Simulation summary

- In2GaAlN4 [Pm, No. 6]: r²SCAN+D3(BJ) calculated direct band gap 1.077 eV
- ordered InTe0.5Se0.5 [Cm, No. 8], [001]–[010] shear strain: +3.38%: PBE0@PBE calculated direct band gap 1.437 eV
- HfO2 [P42/nmc], -3.6% biaxial strain in the (001) plane, other dimensions held: HSE06@PBE calculated direct band gap 6.569 eV; vs observed: unstrained HfO2 (phase not stated): smallest direct gap = 5.9 eV
- lead(II) zirconate [I4/m, No. 87]: HSE06@PBE calculated direct band gap 3.527 eV
- lanthanum copper oxyselenide [P4/nmm, No. 129], lattice parameters set to LaCuOTe values: DFT (r2SCAN) calculated direct band gap 1.423 eV; vs observed: unstrained LaCuOSe (P4/nmm): band gap = 2.8 eV (direct)
- hexagonal Na3Sb [P63/mmc], +2% uniaxial strain along [1-100]: vdW-DF-cx calculated direct band gap 0.382 eV; vs observed: unstrained Na3Sb (α, P63/mmc): band gap = 1.1 eV
- GaIn2As3 [P3m1]: PBEsol0 calculated direct band gap 0.950 eV
- Sc4Se3Te3, sheet: DFT (r2SCAN) calculated direct band gap 0.849 eV
- NaLiTa2O6 [Cmmm, No. 65]: DFT (r2SCAN) calculated direct band gap 3.293 eV
- LaNbSe4 [I4_1/a, No. 88]: optB88-vdW calculated direct band gap 0.728 eV
- Cu2GaInSe4 [I-4, No. 82], -1.2% (001) biaxial strain: PBE0 calculated direct band gap 1.671 eV
- K2NaGaP2 [Ibam, No. 72], uniaxially strained by -1.5% along [010]: GLLB-SC (remark: doubtful: the k-points may have missed a band edge, or a crossing of bands) calculated direct band gap 3.197 eV
- CsRbZrF6 [P-3m1], +1.5% uniaxial strain along [1-100]: rSCAN calculated direct band gap 7.646 eV
- PtPdSe2S2, nanosheet, ε = +1.5% along the shortest lattice translation, zero transverse strain: HSE06@PBE calculated direct band gap 2.320 eV
- SnPbGeSiO8 [P2, No. 3]: GW (G0W0@PBE) calculated direct band gap 2.006 eV
- InGa3P4 [Cm]: HSE06@PBE calculated direct band gap 1.853 eV
- wurtzite zinc monosulfide [P6_3mc, No. 186], starting from the wurtzite structure: hybrid DFT (HSE06) calculated direct band gap 3.456 eV; vs observed: band gap = 3.91 eV (2H, 2 K, gap at Gamma)
- zinc monoselenide: PBEsol0 calculated direct band gap 2.778 eV; vs observed: band gap = 2.58 eV (sphalerite, at Γ)
- hafnium(IV) silicate [Cmmm, No. 65]: hybrid DFT (HSE06) calculated direct band gap 3.561 eV
- Sb2SeTe2 [R3m, No. 160], +1.6% (0001) biaxial strain: GW (G0W0@PBEsol) (remark: doubtful: the gap is so narrow that the bands may be crossed or inverted) calculated direct band gap 0.112 eV; vs observed: unstrained Sb2SeTe2 (alloy, R-3m): band gap = 0.38 eV (4.2 K, infrared transmission)
- RuIn3 [P42/mnm], +3% uniaxial strain along [001], other dimensions held: DFT (r2SCAN) calculated direct band gap 0.774 eV
- ordered Zr0.5Ti0.5O2 [I-4m2, No. 119], uniaxially strained by +1.5% along [001]: GW (G0W0@PBEsol) calculated direct band gap 4.157 eV; vs observed: unstrained Zr0.5Ti0.5O2 (alloy, Pbcn): band gap = 3.65 eV (diffuse reflectance at room temperature)
- ordered GaTe0.5Se0.5, nanosheet, ΔL/L0 = +2% along the in-plane direction orthogonal to a shortest lattice vector, other dimensions clamped: GLLB-SC calculated direct band gap 2.068 eV
- BC8 carbon, -2.4% (110) biaxial strain: PBE0@PBE calculated direct band gap 4.096 eV; vs observed: unstrained C (diamond, Fd-3m): smallest direct gap = 7.5 eV (approximate)
- ordered In0.625Ga0.375Se [C2, No. 5]: HSE06@PBE calculated direct band gap 1.156 eV
- Li2AgF3 [C2/m, No. 12]: DFT (PBEsol) calculated direct band gap 2.047 eV
- cotunnite-type calcium dihydride [Pnma, No. 62], [001]–[100] shear strain: +4.5%: PBE0@PBE calculated direct band gap 5.644 eV
- Ga2AlPAs2 [Imm2, No. 44], +1% (001) biaxial strain: HSE06@PBE calculated direct band gap 1.738 eV
- Ge2SbAlS5 [P3m1]: hybrid DFT (HSE06) calculated direct band gap 0.982 eV
- rutile titanium(IV) oxide, uniaxially strained by -2.4% along [001]: DFT (r2SCAN) calculated direct band gap 2.275 eV; vs observed: unstrained TiO2 (rutile, P42/mnm): smallest direct gap = 3.2 eV
- strontium monosulfide [Fm-3m, No. 225], lattice parameters set to SrSe values: rSCAN calculated direct band gap 3.547 eV; vs observed: unstrained SrS (NaCl type, Fm-3m): smallest direct gap = 4.83 eV (single crystal, 2 K, direct gap at X point)
- InGaSb2 [P3m1]: r²SCANh calculated direct band gap 0.185 eV; vs observed: Ga0.5In0.5Sb (alloy, F-43m): band gap = 0.34 eV